Computed values

* monoclinic (C3N3Cl3)(Cl2)2 (Cm, monoclinic): PBE+D3 calculated VBM–CBM gap 2.6 eV
* monoclinic VI2Br (C2/m, monoclinic): r²SCAN+rVV10 density ρ 4.84 g/cm^3, E_compound − E_competing phases 5 meV/atom, atomization energy per atom 3.18 eV atom⁻¹
* CrAt3 (P63/mcm): r²SCAN+rVV10 largest site-resolved magnetic moment 3.15 μ_B, μ0M 0.00 T, energy by which FM order is favored over the best competing order -9 meV per magnetic atom
* hexagonal chromium mononitride (P-6m2, hexagonal): PBE atomic volume 8 Å^3/atom; vs experimental value: CrN (Fm-3m): volume 8.92 Å³/atom (diffraction)